Simulation summary

According to r²SCAN, AlB2-type hafnium diboride [P6/mmm, No. 191] (+1% uniaxial strain along [0001]) has a volume of 9.9 Å³/atom. As measured, unstrained HfB2 (P6/mmm) has a volume of 9.90 Å³/atom (diffraction).